* In2GaAl3N6 (#8): DFT-PBEsol volume per atom 12 Å³ per atom
* Ta5NbSb2 (#115): DFT-PBE volume per atom 19 Å³ per atom
* CdZn4O5 (#160): DFT-PBE volume per atom 13 Å³ per atom
* PdPt3Ge2Si2 (#6), +2.4% biaxial strain in the (001) plane: DFT-PBE volume per atom 16 Å³ per atom
* MoFeCo2P2 (#189): DFT (r2SCAN) (remark: doubtful) volume per atom 11 Å³ per atom
* SiGe (#194): optB88-vdW volume per atom 19 Å³ per atom
* AuBiS2 (#38): DFT-PBEsol volume per atom 21 Å³ per atom
* Cd3Se2Te (#36), -1.2% uniaxial strain along [100]: DFT (r2SCAN) volume per atom 31 Å³ per atom
* ZnSe (zinc(II) selenide), -1% biaxial strain in the (001) plane: PET-OMat-S+D3(BJ) (machine-learned potential) volume per atom 22 Å³ per atom; vs measured: unstrained ZnSe (F-43m): volume = 22.55 Å³/atom (diffraction)
* CrMnPGe (#8): MACE-MPA-0 (machine-learned potential) (remark: doubtful: it relaxed to a cell whose proportions differ from the given one's by over 8%) volume per atom 13 Å³ per atom
* TaNbO5 (P2/m): PET-MAD-S 1.6 (machine-learned potential) volume per atom 14 Å³ per atom
* TlPbClI2 (#123): PET-MAD-S 1.6 (machine-learned potential) volume per atom 44 Å³ per atom
* alpha-Ga4GeO8: PET-MAD-S 1.6 (machine-learned potential) volume per atom 11 Å³ per atom; vs measured: volume = 10.84 Å³/atom (diffraction)
* PdSn4 (#68): r2SCAN+rVV10 volume per atom 24 Å³ per atom; vs measured: volume = 23.55 Å³/atom (diffraction)
* KBi4O6I (P6/mmm): MACE-MPA-0 (machine-learned potential) volume per atom 29 Å³ per atom
* LiBaPrTeO6 (#216): DFT (r2SCAN) volume per atom 13 Å³ per atom